{"formula": "Ni3Cd2Sn2", "sg": "C2/m", "case": "(110) surface, 8.0 Å film", "xc": "r²SCAN", "remark": "doubtful: it includes the strain energy of another functional's geometry", "surface energy [J/m²]": 1.08}
{"formula": "SrF2", "sg": "I4/mmm", "case": "under -2.25% of biaxial strain in the (001) plane", "xc": "GGA-PBEsol", "lattice constant a [Å]": 3.987, "lattice constant c [Å]": 5.850}
{"formula": "In₄YGaAl₆N₁₂", "sg": "No. 1", "xc": "GGA-PBEsol", "calculated widest gap near the Fermi level [eV]": 1.598, "calculated gap between filled and empty levels [eV]": 1.598}
{"formula": "Cu₂As", "sg": "No. 129", "xc": "GGA-PBEsol", "lattice constant a [Å]": 3.750, "lattice constant c [Å]": 5.855, "expt.": "a = 3.788, c = 5.942 Å (diffraction)"}
{"formula": "ordered ZnSe₀.₅S₀.₅", "sg": "No. 31", "xc": "PET-OMat-S+D3(BJ) (machine-learned potential)", "formation energy [eV per atom]": -0.75}
{"formula": "ordered MoS₀.₅Se₁.₅", "sg": "No. 187", "case": "I replacing Se (site 1 of 3), 16.7% I", "xc": "PBE+D3(BJ)", "calculated gap between filled and empty levels [eV]": 0.000}
{"formula": "KHg₂", "sg": "No. 74", "case": "Na replacing K, 1 in 8", "xc": "GGA-PBEsol", "substitution energy [eV]": 0.14}
{"formula": "Ru₂PtNi", "sg": "No. 47", "xc": "MACE-MPA-0 (machine-learned potential)", "remark": "without LO-TO splitting", "highest zone-center phonon [cm⁻¹]": 193}
{"formula": "FeNiB (010) surface", "sg": "No. 46", "case": "5.0 Å film", "xc": "GGA-PBEsol", "work function [eV]": 4.08}
{"formula": "rock-salt magnesium oxide (001) surface", "case": "10.4 Å film", "xc": "LDA", "surface energy [J/m²]": 1.17, "expt.": "surface energy = 1.2 J/m² ((001) face, extrapolated to 0 K)"}
{"formula": "CuAu-ordered GaAs₀.₅P₀.₅", "xc": "GFN1-xTB (tight binding)", "volume [Å³ per atom]": 23.2}
{"formula": "HfMoSe₄", "sg": "No. 164", "xc": "PBE+D3(BJ)", "lattice constant a [Å]": 3.455, "lattice constant c [Å]": 25.36}
{"formula": "face-centered cubic ruthenium", "xc": "GGA-PBEsol", "density of states within about 0.2 eV of the Fermi level [states/eV per atom]": 1.043, "mean Fermi velocity [10⁵ m/s]": 6.963}
{"formula": "Zr3CN2", "sg": "Immm", "xc": "GGA-PBEsol", "formation energy [eV per atom]": -1.67}
{"formula": "TiSn₂S₄Se₂", "sg": "No. 8", "case": "sheet, 1 layer", "xc": "LDA", "remark": "doubtful", "electron affinity [eV]": 5.96}
{"formula": "magnesium silicon arsenide (MgSiAs₂)", "case": "(11-20) film, about 10 Å thick (on the ordered crystal's own axes)", "xc": "GGA-PBEsol", "electron affinity [eV]": 4.31}